First-principles data

## beta-SiC
SCAN results
atomic volume: 10.4 Å³/atom
observed: volume = 10.35 Å³/atom (diffraction)

## H2MnFeO4 [Pmc21], -1.5% uniaxial strain along [010]
DFT-PBEsol results
magnetic moment per atom: 0.13 μ_B/atom

## InGaO₃ II, +0.5% [0001] uniaxial strain
SevenNet-0 (machine-learned potential) results
strain energy: 0.161 meV per atom
uniaxial tensile stress (negative in compression): 0.866 GPa

## Li₄CoF₇ [F-43m, No. 216]
DFT-PBE results
remark: doubtful
near-Fermi-level density of states (DOS, window half-width ≈ 0.4 eV): 0.326 states/eV per atom
spin polarization near EF: -96.55 %